Computed values

PET-OMAD-S (machine-learned potential) run on barium tin oxide (BaSnO₃) in P2₁/m, monoclinic finished: volume per atom = 20.9 A^3/atom [experiment: BaSnO3 (Pm-3m): volume 13.87 Å³/atom (diffraction)]
PBEsol run on Rb2Cu2STe in Amm2, +1.5% uniaxial strain along [010] finished: volume per atom = 33.4 A^3/atom
rVV10 run on intermetallic Fe₂Ni₉Sn in P4/mmm, tetragonal finished: volume per atom = 12.0 A^3/atom
MACE-MPA-0 (machine-learned potential) run on intermetallic ZrPd₂Ga in Fm3̄m, cubic finished: volume per atom = 16.9 A^3/atom
r2SCAN run on intermetallic Co₅Pd in P3̄m1, trigonal finished: volume per atom = 11.6 A^3/atom
LDA run on PbSiC₂ in Pmm2, orthorhombic, external pressure of 1 GPa finished: volume per atom = 14.5 A^3/atom
PBEsol run on intermetallic Sc₃Ag₂In in P4/mmm, tetragonal finished: volume per atom = 20.2 A^3/atom
PBEsol run on Ni₃GeSe₄ in Amm2, orthorhombic finished: volume per atom = 19.4 A^3/atom
PBEsol run on CdMn2SSe2 in Imm2 (remark: not the ground state) finished: volume per atom = 24.6 A^3/atom
PET-OMAD-S (machine-learned potential) run on scandium zinc silicide (Sc₃Zn₄Si₂) in P6̄2m, hexagonal finished: volume per atom = 16.1 A^3/atom
PET-OMat-S (machine-learned potential) run on intermetallic EuHg in R3̄m, rhombohedral (remark: doubtful: it relaxed to a cell whose proportions differ from the given one's by over 8%) finished: volume per atom = 34.7 A^3/atom [experiment: EuHg (Pm-3m): volume 29.21 Å³/atom (diffraction)]
HISS run on intermetallic Y₃PdIn₅ in P6̄2m, hexagonal finished: volume per atom = 23.8 A^3/atom
r²SCAN+rVV10 run on SnMoSSe₃ in Pm, monoclinic finished: volume per atom = 23.4 A^3/atom
SG4 run on niobium sulfide (NbS) in P6̄m2, hexagonal finished: volume per atom = 15.0 A^3/atom [experiment: volume 15.55 Å³/atom (diffraction)]
PET-OMat-S (machine-learned potential) run on Mn2Fe2Pd3 in Imm2 finished: volume per atom = 13.5 A^3/atom
GFN1-xTB (tight binding) run on Al6BP7 in R3m finished: volume per atom = 20.2 A^3/atom
PET-OMAD-S (machine-learned potential) run on tantalum phosphide (TaP) in I4₁md, tetragonal finished: volume per atom = 15.4 A^3/atom
PBEsol run on In₂B₃N₅ in I4̄m2, tetragonal finished: volume per atom = 9.0 A^3/atom
OFR2 run on HfRu3C in Pm-3m, -0.8% biaxial strain in the (110) plane finished: volume per atom = 13.1 A^3/atom
PBEsol run on HfTi₂Fe₃Co₃Ga₃ in Imm2, orthorhombic finished: volume per atom = 12.2 A^3/atom
r2SCAN run on Pb₄SnSe₂Te₃ in R3̄m, rhombohedral finished: volume per atom = 32.2 A^3/atom
r2SCAN run on rubidium chromium selenide (RbCrSe₂) in R3̄m, rhombohedral, magnetic configuration: parallel finished: volume per atom = 24.8 A^3/atom
PBEsol run on chalcopyrite CuAlTe₂, under biaxial strain of -1.5% in the (001) plane finished: volume per atom = 26.6 A^3/atom
PBEsol run on intermetallic CoPd₂Ni₉ in P4/mmm, tetragonal finished: volume per atom = 11.1 A^3/atom